DFT results

According to PBEsol, GaB$_{4}$N$_{3}$P$_{2}$ (R3m) has a ΔE$_{f}$ of -0.41 eV/atom.

At the PET-OMat-S (machine-learned potential) level, ordered Ta$_{0.5}$Nb$_{0.5}$Pt$_{3}$ (P4/mmm) shows an elastic stiffness c44 of 85.03 GPa.

In experiments on WO2 (P21/c), the volume is 11.09 Å³/atom (diffraction). At the PBE level, rutile WO2 (P42/mnm) shows an average volume per atom of 11.1 Å³ per atom.

According to PBE+D4, a sheet of Bi2Te2S has an electron affinity of 4.41 eV.

In the lab, unstrained LaGaO3 (R-3c) shows a volume of 11.91 Å³/atom (diffraction). According to r2SCAN+D4, rhombohedral perovskite LaGaO$_{3}$ (ε_[0001] = +1.5%, uniaxial) has an average volume per atom of 11.8 Å³ per atom.

In experiments on unstrained SrCu2O2 (I41/amd), the band gap is 3.34 eV (polycrystal, spectroscopic ellipsometry). At the PBE level, SrCu2O2 (I41/amd) (+2% biaxial strain in the (110) plane, other dimensions held) shows a calculated lowest direct band-gap energy E$_{dir}$ of 1.643 eV.

At the PBEsol level, Pb$_{3}$C$_{2}$Ge (P6$_{3}$mc) shows a density of states N(E) averaged over approximately E$_{F}$ ± 0.4 eV of 0.291 states/eV per atom.

At the r2SCAN+D3(BJ) level, NaBiS$_{2}$ (Cccm) (remark: doubtful) shows a hole effective mass m$_{h}$* harmonically averaged over directions of 0.220 m0.

According to PBE+D3(BJ), ordered GaTe$_{0.5}$Se$_{0.5}$ (P$\bar{6}$m2) (at 3 gigapascals) (remark: without LO-TO splitting) has a highest-frequency Γ mode without LO–TO splitting of 307 1/cm.

According to PBEsol, MgSnO3 (R32) has a cell length a of 5.256 Å, a unit-cell edge length c of 14.19 Å, a crystal density of 5.607 g/cm^3 and a mean nearest-neighbour distance of 2.046 Å.

At the PBE level, B$_{2}$NP (P3m1) shows a hole effective mass m$_{h}$* harmonically averaged over directions of 0.328 m0, a shear modulus (VRH average) of 185.3 GPa, an isotropic Young's modulus in the Voigt–Reuss–Hill (VRH) scheme of 431.4 GPa, an elastic stiffness c11 of 444.1 GPa and an elastic stiffness c12 of 94.30 GPa.

According to PET-OMat-S (machine-learned potential), SnCSi$_{2}$O$_{8}$ (P3m1) has an average volume per atom of 17.7 Å³ per atom.

According to PBE, K$_{3}$Cl$_{2}$Br (I4/mmm) has an average volume per atom of 34.2 Å³ per atom.

According to PBEsol, WMoSi4 (P2) has a ΔE$_{f}$ of -0.48 eV/atom.

Experiment gives CaAl2 (Fd-3m) a volume of 21.49 Å³/atom (diffraction). At the PET-MAD-S 1.6 (machine-learned potential) level, cubic Laves phase CaAl$_{2}$ shows an average volume per atom of 21.3 Å³ per atom.

According to PBEsol, Li$_{2}$SnN$_{2}$ (P$\bar{3}$m1) has a calculated lowest direct band-gap energy E$_{dir}$ of 2.257 eV.

According to r²SCAN, ordered InP$_{0.2}$As$_{0.8}$ (I$\bar{4}$m2) has a calculated lowest direct band-gap energy E$_{dir}$ of 0.254 eV.

At the PET-OMAD-S (machine-learned potential) level, ordered Ga$_{0.5}$Al$_{0.5}$Sb (P3m1) (-1% (10$\bar{1}$0) biaxial strain) (remark: without LO-TO splitting) shows a highest-frequency Γ mode without LO–TO splitting of 331 1/cm.

Measurements on PbS (Fm-3m) find a highest zone-centre phonon of 65.04 cm⁻¹ (300 K, zone-centre TO phonon). At the PET-MAD-S 1.6 (machine-learned potential) level, galena (PbS) (remark: without LO-TO splitting) shows a highest-frequency Γ mode without LO–TO splitting of 72 1/cm.

According to PBE+D3(BJ), CuSn3O4 (Pmm2) has an average volume per atom of 17.2 Å³ per atom.

Experimentally, unstrained InGaO3 (P63/mmc) has a volume of 11.42 Å³/atom (diffraction). At the PET-OMat-S (machine-learned potential) level, InGaO3 (R32) (+0.5% biaxial strain in the (0001) plane) shows an average volume per atom of 11.7 Å³ per atom.

At the MACE-MPA-0 (machine-learned potential) level, ordered Cs$_{0.5}$Rb$_{0.5}$Cl$_{4}$ (Pc) shows an average volume per atom of 35.1 Å³ per atom.

In the lab, unstrained Sn2SiS4 (monoclinic, P21/c) shows a band gap of 2.0 eV. According to HSE06@PBE, Sn$_{2}$SiS$_{4}$ (P2$_{1}$/c) (ε_[010] = +3%, uniaxial) has a calculated bandgap of 2.58 eV.

Measurements on GeO2 (P42/mnm) find a band gap of 4.6 eV (rutile, single crystal, spectroscopic ellipsometry). According to GW (G0W0 from LDA), rutile GeO$_{2}$ (P4$_{2}$/mnm) (relaxed from the rutile structure) has a calculated lowest direct band-gap energy E$_{dir}$ of 3.384 eV.

At the TASK level, Zr$_{3}$Si$_{3}$N$_{8}$ (R3) shows a hole effective mass m$_{h}$* harmonically averaged over directions of 1.698 m0.

At the optB86b-vdW level, WSnS$_{4}$ (P$\bar{3}$m1) shows a ΔE$_{f}$ of -0.52 eV/atom.

In experiments on ZrSe2 (1T, P-3m1), the band gap is 1.2 eV. At the GFN1-xTB (tight binding) level, ZrSe$_{2}$ (P4$_{2}$/nmc) shows a calculated bandgap of 0.45 eV.

At the PET-OMat-S+D3(BJ) (machine-learned potential) level, Sn4GeS5Se5 (P3m1) (-1% uniaxial strain along [11-20]) shows an average volume per atom of 23.3 Å³ per atom.

According to rSCAN, NbO2 (I41/amd) has a density of states N(E) averaged over approximately E$_{F}$ ± 0.2 eV of 0.232 states/eV per atom.

In experiments on CuGaO2 (R-3m) at ambient pressure, the volume is 11.32 Å³/atom (diffraction). At the r2SCAN+D3(BJ) level, CuGaO$_{2}$ (I4mm) (at 8 gigapascals) shows an average volume per atom of 11.4 Å³ per atom.

At the PBEsol level, Li$_{2}$HgI$_{4}$ (P$\bar{4}$2m) shows a calculated bandgap of 1.60 eV.

According to PBEsol, BaPbSn$_{2}$O$_{6}$ (Amm2) (+0.5% (001) biaxial strain) (remark: without LO-TO splitting) has a highest-frequency Γ mode without LO–TO splitting of 674 1/cm.